Computed values

With DFT-r2SCAN, we obtain for KNa2RbAg2Bi2 (Pm, no. 6) an average bond length from K to its 15 closest atoms of 3.847 Å and an average bond length from Na to its 15 closest atoms of 3.859 Å.
With DFT-HSE06, we obtain for CaPtN (P42/mmc) (remark: without LO-TO splitting) a highest-frequency Γ mode without LO–TO splitting of 894 cm^-1.
Calculations on MgMnNi4Au2N2 (I4/mmm, no. 139) with OFR2 (remark: not the ground state) yield an average volume per atom of 11.6 A^3/atom.
Calculations on Li4TiSnN4 (C2/m, no. 12) with HSEsol (remark: doubtful: it includes the strain energy of another functional's geometry) yield a mixing energy relative to Li2TiN2 and Li2SnN2 in the P-3m1 structure of 61.72 meV per atom.
With DFT-r2SCAN, we obtain for La2Cu2GeSn (P-6m2, no. 187) an average volume per atom of 23.7 A^3/atom.
With DFT-PBEsol, we obtain for ordered Mg0.8Hg0.2O (I4/m, no. 87) a bulk modulus B0 of 151 GPa.
Calculations on SrS (R3m) with DFT-r2SCAN yield a computed electronic band gap of 2.99 eV. In experiments on SrS (Fm-3m), the band gap is 4.1 eV.
Calculations on Ba2SeH2 (I4/mmm, no. 139) (biaxially strained by -0.5% in the (100) plane) with PET-OMat-S+D3(BJ) (machine-learned potential) (remark: without LO-TO splitting) yield a highest-frequency Γ mode without LO–TO splitting of 853 cm^-1.